First-principles data

Experiment gives unstrained Sb (R-3m) a highest zone-centre phonon of 155.8 cm⁻¹ (single crystal, 7 K, femtosecond pump-probe reflectivity).
Q: What does GGA-PBE give for A7 antimony (+0.75% strain applied along the [0001] axis) (remark: without LO-TO splitting)?
A: The highest optical phonon frequency at Γ is 147 1/cm.

In the lab, unstrained SiC (3C (zinc blende), F-43m) shows a highest zone-centre phonon of 797.5 cm⁻¹ (292 K, FTIR reflectance).
Task: estimate the GFN1-xTB (tight binding) result for 3C-SiC (F-43m) (+2% uniaxial strain along [001]) (remark: without LO-TO splitting).
Answer: highest optical phonon frequency at Γ 681 1/cm

Q: What does GGA-PBEsol give for CuAlTe2 (I-42d) (+2.4% uniaxial strain along [110]) (remark: without LO-TO splitting)?
A: The highest optical phonon frequency at Γ is 317 1/cm.

Task: estimate the GGA-PBE result for tetragonal Ga4PAs2Sb (I-42m, #121) (remark: without LO-TO splitting).
Answer: highest optical phonon frequency at Γ 329 1/cm

Task: estimate the PET-OMat-S (machine-learned potential) result for Nb2CSn MAX phase (P63/mmc) (remark: without LO-TO splitting).
Answer: highest optical phonon frequency at Γ 601 1/cm

Q: What does PET-OMat-S (machine-learned potential) give for ZrWMo2Si4 (Pmm2) (remark: without LO-TO splitting)?
A: The highest optical phonon frequency at Γ is 421 1/cm.

Task: estimate the PBE+D3 result for trigonal Cd3SSeTe (P3m1, #156) (remark: without LO-TO splitting).
Answer: highest optical phonon frequency at Γ 262 1/cm

Q: What does MACE-MPA-0 (machine-learned potential) give for monoclinic Pd2RuPtGe4 (Pm, #6) (remark: without LO-TO splitting)?
A: The highest optical phonon frequency at Γ is 224 1/cm.